Computed values

Co3Ni5Si8 in Pm, +1% uniaxial strain along [001] | DFT (PBE) | V/N: 12.0 A^3/atom
CrMnB8 (chromium manganese boride) in C2/m | DFT (PBE) | V/N: 7.4 A^3/atom
Sc2Ge2Te5 in P-3m1 | DFT-LDA | V/N: 27.1 A^3/atom
Al2HgCSi in P3m1, under 3 GPa pressure | PET-MAD-S 1.6 (machine-learned potential) | V/N: 16.6 A^3/atom
ordered CaSe0.5Te0.5 in P-6m2 | PET-OMat-S (machine-learned potential) | V/N: 30.0 A^3/atom
GaAlO3 (gallium aluminum oxide) in Cm, biaxially strained by +1% in the (100) plane | SevenNet-l3i5 (machine-learned potential) | V/N: 10.4 A^3/atom
Sr2TaHfO6 (strontium tantalum hafnium oxide) in P4/mmm, under 5 GPa pressure | r2SCAN meta-GGA | V/N: 13.2 A^3/atom
Fe-Co-Pt compound FeCo2Pt in Cm, -0.75% [001] uniaxial strain | SevenNet-l3i5 (machine-learned potential) | V/N: 12.3 A^3/atom
VNb2TaO8 in Cmm2, -1.5% biaxial strain in the (001) plane | PET-OMat-S (machine-learned potential) | V/N: 11.9 A^3/atom
zinc-blende AlAs | GFN1-xTB (tight binding) | V/N: 21.7 A^3/atom; vs expt.: volume 22.67 Å³/atom (diffraction)
WReS4 (tungsten rhenium sulfide) in R3m | PBE+D3(BJ) | V/N: 17.3 A^3/atom
monoclinic Na2CO3, biaxially strained by -2.4% in the (001) plane | DFT (PBE) | V/N: 11.7 A^3/atom; vs expt.: unstrained Na2CO3 (C2/m): volume 11.56 Å³/atom (295 K, diffraction)